Crystal  Space group  Case  expt.  Theory  Remark  Calculated band-gap energy [eV]
Ca2LaCP  P4mm  ε_biax = -0.75% in the (001) plane  -  rev-vdW-DF2  -  0.0
GeBiSbS4  -  2D form  -  DFT-HSE06  -  1.5
SrFeO2  P4/mmm  ferromagnetic (100) sheets with alternating magnetization  -  WC  -  0.0
TiSiO4  Cmmm  -  -  DFT-HSE06  -  2.5
SrBaPb2S6  I-42m  -  -  PBE+D3(BJ)  -  0.0
Ca3SO6  P21/m  keeping the Pb3SO6 lattice  -  DFT-PBEsol  -  2.4
Li6CTe  P-6m2  -  -  PBE+SOC  -  0.0
ordered Ge0.75Si0.25O2  C2/m  -2.4% strain applied along the [100] axis  -  DFT-HSE06  -  4.4
HfZrO4  I-4m2  -  -  PBE0  -  6.4
YRu3Si2  P6/mmm  under biaxial strain of -1.5% in the (11-20) plane, other dimensions fixed  -  DFT-PBEsol  -  0.0
Sr2PbTiO6  P4/mmm  -  -  DFT (LDA)  -  1.2
TaMn2  P63/mmc  ε_biax = -1.6% in the (0001) plane  -  DFT (LDA)  -  0.0
Ti2Pd2AlP  R3m  -  -  DFT-PBE  -  0.6
ferroelectric LiTaO3  R3c  -  band gap = 4.5 eV (UV absorption edge)  DFT-PBE  -  3.8
CO2  P6222  -  -  DFT-PBEsol  -  6.2
PbAl7  P4/mmm  -  -  BLYP  -  0.0
Y3Sc2InN6  P2/m  -0.75% strain applied along the [100] axis  -  HSEsol  -  1.5
MgCl2  Pnnm  -  MgCl2 (R-3m): band gap = 9.2 eV  GW (G0W0@PBE)  -  7.4
anatase HfO2  -  -  HfO2 (phase not stated): band gap = 6.0 eV (gate oxide)  MS2  -  4.6
AlNbO4  Cmmm  +2% biaxial strain in the (001) plane, other dimensions held  -  DFT-PBE  -  1.4
Fe2IrAl  P4/mmm  -  -  revPBE  -  0.0
Ni2Al5  R-3m  ε_biax = +1.6% in the (0001) plane  -  LAK  -  0.0
K2TiO3  Immm  -  -  DFT-PBE  -  0.9
CdS  R-3m  keeping the MnS lattice  unstrained CdS (P63mc): band gap = 2.45 eV (298 K)  DFT (LDA)  -  0.0
ScGaAlN3  Imm2  -  -  DFT-HSE06  -  2.9
Pb3Si  P-6m2  -  -  vdW-DF-cx  -  0.0
Al2NCl  P3m1  -  -  rVV10  -  0.0
Ge3S2Te  P-3m1  -  -  HSE03  -  0.4
orthorhombic GeS  Pnma  -  band gap = 1.65 eV (orthorhombic, direct)  HSE06@PBE  -  1.7
Sc2In2AlN5  I4mm  +0.8% strain applied along the [001] axis  -  DFT-PBEsol  doubtful: the gap is so narrow that the bands may be crossed or inverted  0.1
Sb2Te2Se  -  sheet, +1% biaxial strain in its plane  -  HSE06@PBE  -  1.2
BaCl2  Pnma  ε_biax = -2.25% in the (100) plane  -  rSCAN  -  5.3